crystal & symmetry & system & method & remark & E$_{vac}$ − E$_{VBM}$ [eV] & experiment \\
\hline
In2GaPAs2 & Cm & (010) surface, 8.3 Å film & WC & - & 4.99 & - \\
monoclinic MnP$_{2}$GeSe$_{6}$ & C2 & 2D sheet, N = 2 layers & DFT-LDA & - & 5.13 & - \\
trigonal BiSbI$_{6}$ & P312 & 2D sheet, N = 2 layers & PBE+D3(BJ) & - & 6.10 & - \\
tetragonal zirconium dioxide & P4$_{2}$/nmc & (100) slab, film thickness 3.6 Å & DFT (PBEsol) & - & 6.31 & - \\
monoclinic tungsten sulfoselenide & C2/m & 2D sheet, N = 3 layers & rev-vdW-DF2 & - & 5.15 & - \\
orthorhombic AgBiSCl$_{2}$ & Cmcm & (100) slab, film thickness 6.0 Å & DFT (PBE) & - & 6.13 & - \\
trigonal MgCd$_{2}$ZnO$_{4}$ & P3m1 & (11$\bar{2}$0) slab, film thickness 8.5 Å & DFT (PBEsol) & - & 5.59 & - \\
tetragonal In$_{2}$GaSb$_{3}$ & I$\bar{4}$m2 & (100) slab, film thickness 4.6 Å & DFT (PBE) & - & 4.77 & - \\
Sc2Ge2S5 & P-3m1 & sheet, 1 layer & DFT-LDA & - & 6.01 & - \\
Bi$_{3}$Sb$_{3}$Se$_{5}$S$_{4}$ & - & 2D sheet & LAK & doubtful & 5.83 & - \\
rhombohedral chromium silicon telluride & R$\bar{3}$ & 2D sheet, layer count 1 & DFT-LDA & - & 5.21 & - \\
wurtzite gallium(III) phosphide & P6$_{3}$mc & (10$\bar{1}$0) slab, film thickness 13.4 Å & HSE06@PBE & - & 5.67 & GaP (F-43m): ionisation energy 5.83 eV (photothreshold) \\
3R-MoS2 & R3m & sheet, 3 layers & DFT-LDA & doubtful & 5.16 & MoS2 (2H monolayer, P63/mmc): ionisation energy 6.02 eV (monolayer, UPS) \\
rhombohedral InAlPAs & R3m & (11$\bar{2}$0) slab, film thickness 4.1 Å & HSE06@PBE & - & 5.99 & - \\
GST124 & - & 2D sheet & MS2 & doubtful & 4.63 & - \\
InSb3Te6 & Pm & sheet, 1 layer & DFT-LDA & doubtful & 4.94 & - \\
orthorhombic barium chloride & Pnma & (010) slab, film thickness 4.7 Å & DFT (PBE) & - & 7.86 & - \\
rock-salt CaO & Fm-3m & (110) surface, 8.6 Å film & PBE+D3(BJ) & - & 3.52 & - \\
monoclinic Al$_{5}$InP$_{6}$ & Cm & (010) slab, film thickness 17.6 Å & DFT (PBEsol) & - & 5.64 & - \\
WSeTe & - & substitutional Bi impurity at the W site in a sheet, 1 of 12 replaced & WC & - & 4.85 & - \\
InGa5As6 & Cm & (010) surface, 12.2 Å film & PBE0@PBE & - & 5.61 & - \\
α-quartz SiO2 & P3221 & (0001) surface, 10.9 Å film & HSE06@PBE & - & 9.75 & SiO2 (amorphous): ionisation energy 9.4 eV \\
rhombohedral InGaS$_{2}$ & R3m & 2D sheet, N = 3 layers & SCAN & doubtful & 6.63 & - \\
In3Ga2PAs4 & Imm2 & (100) surface, 4.2 Å film & DFT-LDA & - & 5.20 & - \\
monoclinic Sn$_{2}$Pt$_{2}$S$_{7}$Se & Cm & 2D sheet, N = 2 layers & r2SCAN+D3(BJ) & doubtful & 6.61 & - \\
MgZn3O4 & R3m & (11-20) surface, 8.1 Å film & DFT (PBEsol) & - & 5.75 & - \\
wurtzite AlP & P63mc & (10-10) surface, 6.7 Å film & HSE06 hybrid DFT & - & 6.26 & - \\
orthorhombic Ga$_{5}$P$_{2}$As$_{3}$ & Imm2 & (100) slab, film thickness 7.9 Å & HSE06@PBE & - & 5.51 & - \\
Cs2ZrF6 & P-3m1 & (10-10) surface, 5.4 Å film & HSE06@PBE & - & 8.94 & - \\
yttrium orthophosphate & - & (100)-oriented film, about 10 Å thick, with selenium in place of the outermost oxygen & PBE0@PBE & - & 5.55 & - \\
trigonal GaAl$_{2}$Sb$_{3}$ & P3m1 & (11$\bar{2}$0) slab, film thickness 4.4 Å & HSE06 hybrid DFT & - & 5.48 & - \\
magnesium metatitanate & - & substitutional N impurity at the O site in a sheet, 1 of 18 replaced & HSE06 hybrid DFT & doubtful & 5.48 & - \\